Simulation summary

Task: estimate the r²SCAN+U result for TlFe2F7 [P21, monoclinic].
Answer: enthalpy of formation -2.50 eV/atom

Task: estimate the r²SCAN+U result for FeVO4 (ferric vanadate) [I-4, tetragonal].
Answer: largest atomic magnetic moment 3.78 Bohr magnetons, saturation magnetisation μ_0M_s 0.00 T and E(lowest non-FM order) − E(FM) -19.4 meV per magnetic atom
Measurements on FeVO4 (P-1) find an ordered moment of 4.51 μB (for Fe, the largest of three sites, along the ellipse's major axis, at 2 K, by neutron diffraction).

Task: estimate the DFT (PBEsol) result for NpReB4 [Pbam, orthorhombic].
Answer: enthalpy of formation -0.43 eV/atom

Q: What does r²SCAN+U give for FeSbO4 (iron(III) antimonate) [P-421m, tetragonal]?
A: The largest atomic magnetic moment is 4.01 Bohr magnetons, the saturation magnetisation μ_0M_s is 0.00 T and the E(lowest non-FM order) − E(FM) is -87 meV per magnetic atom.